First-principles data

Calculations on AgCdVO4 (space group Pnma, #62) with r2SCAN+rVV10 yield a mass density of 6.03 g/cm³, a ΔE vs. competing phases of -25 meV/atom and an E_coh per atom of 4.76 eV per atom.
With r2SCANh, we obtain for Hg4BeSe5 (space group I-4) a magnetic moment of 0.00 μB/atom.
Calculations on zinc-blende CdS with DFT-r2SCAN yield a magnetic moment of 0.00 μB/atom.
Calculations on HfCo3B2 (space group P6/mmm, #191) with DFT-r2SCAN yield a mass density of 10.40 g/cm³, a ΔE vs. competing phases of 47 meV/atom, an E_coh per atom of 5.98 eV per atom and a density of states at the Fermi level of 0.33 per eV per atom.
With DFT-HSE06, we obtain for Ga2Al2Sb2O9 (space group Pbam, #55) (temperature: 300) a c-axis lattice thermal conductivity at 300 K from the Boltzmann transport equation with HSE06 of 6.37 W/(m·K).
Calculations on Al2O3 (space group Pbcn, #60) with DD-r2SCANH yield a bandgap difference (lowest direct − fundamental, DD-r2SCANH) of 0.00 eV.
With r2SCAN+D4, we obtain for HfAg3 (space group P4/nmm, #129) a bulk modulus K of 107 GPa.
With Boltzmann equation in PET-OMat, on a structure that the potential relaxed and DFT didn't, we obtain for UWO5 (space group P2221, #17) (temperature: 300) (remark: without scattering by electrons or spins) an isotropic average of the lattice thermal conductivity κ_l at 300 K from MLP-based BTE calculations of 5.94 W/(m·K), a κ_ph at 300 K along the most thermally conductive direction, from the BTE using a machine learning potential (MLP) of 8.41 W/(m·K), a lattice thermal conductivity along the least conductive direction at 300 K (BTE, machine-learned potential) of 4.44 W/(m·K), a κ_L,max/κ_L,min at 300 K (MLIP, BTE) of 1.90, a Tr(κ_L)/3 of the isotope-pure crystal at 300 K from the phonon Boltzmann equation with an ML interatomic potential of 5.95 W/(m·K) and a κ_L along a at 300 K (MLIP, BTE) of 8.41 W/(m·K).
Calculations on PtVO4 (space group Cmmm, #65) (temperature: 300, mass of: Pt, mass: 51.0) with Boltzmann equation in the hybrid HSE06, with Pt's mass set to 51 yield a mean relative phonon linewidth at 300 K (BTE, HSE06, one element's mass changed) of 1.03 %, an off-diagonal share of the phonon thermal conductivity at 300 K in an HSE06 BTE calculation with the mass of one atomic species changed of 0.57 %, a 4ph share of the total scattering rate of heat-carrying phonons at 300 K (HSE06 phonon BTE, mass substitution on one element) of 5.7 % and a MFP above which phonons carry half of the heat at 300 K (HSE06 Boltzmann transport, mass of one element altered) of 66.0 nm.
As measured, Cu2ZnSnS4 (I-4) has a volume of 20.02 Å³/atom (293 K, diffraction). Calculations on kesterite-type Cu2ZnSnS4 with DFT-r2SCAN yield a volume of 19.8 A^3/atom.
With HSEsol, we obtain for MgCd2Te3 (space group Cc, #9) a calculated minimum direct band gap of 2.07 eV, a calculated band gap including spin-orbit coupling of 1.78 eV, a mass density of 5.19 g/cm³ and a ΔE vs. competing phases of 2 meV/atom.
In the lab, SiS2 (orthorhombic, Ibam) shows a density of 2.04 g/cm³. Calculations on SiS2 (space group P63mc, #186) with HSE06+D3 yield a calculated minimum direct band gap of 2.74 eV, a mass density of 2.97 g/cm³ and a ΔE vs. competing phases of 40 meV/atom.
Experimentally, LaPt2B (P6222) has a volume of 17.38 Å³/atom (diffraction). Calculations on LaPt2B (space group P6222, #180) with DFT-r2SCAN yield a volume of 17.8 A^3/atom.
Calculations on Mg6AlO8 (space group Fm-3m, #225) with r2SCAN+rVV10 yield a heat of formation of -2.90 eV per atom.
With DFT-r2SCAN, we obtain for the (201) surface plane of Na2Ti2O5 (space group C2/m, #12) a surface energy σ of 0.59 J/m^2.
With Boltzmann equation in r2SCAN, with Ca's mass set to 87.6, we obtain for CaNb2O6 (space group P21/c, #14) (temperature: 300, grain: 20, mass of: Ca, mass: 87.6) a mean phonon thermal conductivity κ_ph for 20 nm grains at 300 K from the Boltzmann transport equation with r2SCAN force constants and an altered mass for one atomic species of 2.46 W/(m·K).